DFT results

IrSbSe4 [C2/m]
functional: r2SCAN+rVV10
compression modulus: 32 GPa

GaPSe2S2 [P21/c]
functional: r2SCAN+rVV10
compression modulus: 17 GPa

BaAc5Se8 [I-4]
functional: r2SCAN+rVV10
compression modulus: 62 GPa

BaSrPb2O6 [Pmc21]
functional: DFT-r2SCAN
compression modulus: 120 GPa

Al5Ti3N8 [R-3m]
functional: DFT-r2SCAN
compression modulus: 277 GPa

VO2(M1) [P21/c]
functional: r2SCAN+U
compression modulus: 197 GPa
experimental value: bulk modulus 194 GPa (monoclinic M1, single crystal, 300 K, single-crystal XRD equation of state)

Sr2SnS4 [Ama2]
functional: DFT-r2SCAN
compression modulus: 35 GPa

Pt2TiSi [Cmcm]
functional: DFT-r2SCAN
compression modulus: 220 GPa

tetragonal CrB [I41/amd]
functional: DFT-PBEsol
compression modulus: 323 GPa
experimental value: CrB (Cmcm): bulk modulus 269 GPa (powder, X-ray diffraction under hydrostatic compression)

Zn(BF4)F [C2/c]
functional: r2SCAN+rVV10
compression modulus: 41 GPa

Y2MnSe4 [Fd-3m]
functional: r2SCAN+U
compression modulus: 57 GPa

YBi2O4Br [P4/mmm]
functional: r2SCAN+rVV10
compression modulus: 79 GPa

Bi8Zn16V7SbO48 [P1]
functional: DFT-r2SCAN
compression modulus: 82 GPa

In11VW12O48 [Cmmm]
functional: r2SCAN+U
compression modulus: 216 GPa

Ba2CuSn3 [Fmmm]
functional: DFT-r2SCAN
compression modulus: 42 GPa

CdAl4Sb4S [R3m]
functional: DFT-r2SCAN
compression modulus: 55 GPa

CaRhAu [Imma]
functional: DFT-r2SCAN
compression modulus: 116 GPa

PdRh2Te6 [C2/m]
functional: r2SCAN+rVV10
compression modulus: 60 GPa

La7Ta3W4O30 [P-1]
functional: r2SCAN+rVV10
compression modulus: 130 GPa

Mg4Ag5In [P4/mmm]
functional: DFT-r2SCAN
compression modulus: 71 GPa

HfRh3Ge2 [P63/mmc]
functional: DFT-r2SCAN
compression modulus: 208 GPa

Zr3P [P42/n]
functional: DFT-PBEsol
compression modulus: 134 GPa

CaPdIn [Pnma]
functional: DFT-r2SCAN
compression modulus: 68 GPa

NaCo2B2 [I4/mmm]
functional: DFT-r2SCAN
compression modulus: 69 GPa